Formula; Space group; Case; Functional; Calculated Eg (DD-RSH-CAM) [eV]; experiment
La4Ti3O12; R-3, #148; -; DD-RSH-CAM; 5.48; band gap 3.9 eV (powder, diffuse reflectance)
Nb3Sb5O15; Pnc2, #30; -; DD-RSH-CAM; 3.39; -
Y6WO12; R-3, #148; -; DD-RSH-CAM; 5.74; -
In4Sb2Se9; P2_1/m, #11; -; DD-RSH-CAM; 1.68; -
LaLuO3; Pnma; -; DD-RSH-CAM; 7.59; optical gap 5.6 eV (at an unstated temperature, on a single crystal)
Ba3Si2As4; C2/c, #15; -; DD-RSH-CAM; 1.47; -
KAlTe2; I4/mcm; -; DD-RSH-CAM; 2.98; -
Ba2SrTi2O7; I4/mmm, #139; -; DD-RSH-CAM; 4.59; -
InSiSe3; P-31m, #162; -; DD-RSH-CAM; 1.91; -
HAs3O6; P2_1/c, #14; -; DD-RSH-CAM; 7.54; -
rhombohedral Al4C3; -; -; DD-RSH-CAM; 2.32; band gap 3.0 eV (approximate value)
NaAlTe2; I4/mcm, #140; -; DD-RSH-CAM; 2.39; -
MgBe2Se3; Cc; -; DD-RSH-CAM; 4.11; -
LaSi3N5; P212121; -; DD-RSH-CAM; 5.42; optical gap 4.5 eV (as the onset of absorption, at an unstated temperature, by diffuse reflectance)
SiTeS; P21/c; -; DD-RSH-CAM; 3.11; -
SrZnO2; Pnma, #62; -; DD-RSH-CAM; 5.32; SrZnO2 (Pnma): band gap 3.95 eV (nanostructure, optical absorption edge)
RbSnF3; R-3, #148; -; DD-RSH-CAM; 6.95; -
Ba3SeO6; R-3; -; DD-RSH-CAM; 6.49; -
BeAl2SiN4; Pc, #7; -; DD-RSH-CAM; 7.47; -
HgGa4Sb4Te; R3m; -; DD-RSH-CAM; 0.69; -
Cu2CdSnSeS3; Cm, #8; -; DD-RSH-CAM; 1.60; -
Ac3AlSe6; Cmc21; -; DD-RSH-CAM; 3.28; -
BaC2O2N4·3H2O; P2_1/c, #14; -; DD-RSH-CAM; 8.12; -
GaAl3N4; Pm, #6; -; DD-RSH-CAM; 5.72; Al0.75Ga0.25N (alloy, wurtzite, P63mc): band gap 5.25 eV (film, 300 K, deep-UV photoluminescence)
Mg4HgS5; Cmc2_1, #36; -; DD-RSH-CAM; 4.23; -
In6MoO12; R-3, #148; against: water; DD-RSH-CAM; 4.52; -
ZnGa2GeN4; Pmn2_1, #31; -; DD-RSH-CAM; 3.91; ZnGa2GeN4 (alloy, P63mc): band gap 3.02 eV
GaAl2N3; Cm, #8; -; DD-RSH-CAM; 5.44; GaAl2N3 (alloy, P63mc): band gap 4.87 eV (film, optical transmittance and reflectance)
Ba2CaMoO6; Fm-3m; -; DD-RSH-CAM; 4.56; -
AlSb3O6; Cmc2_1, #36; -; DD-RSH-CAM; 4.92; -
NaGaO2; Pna2_1, #33; -; DD-RSH-CAM; 6.97; -
Ca4Ta2O9; P-3c1, #165; -; DD-RSH-CAM; 7.98; -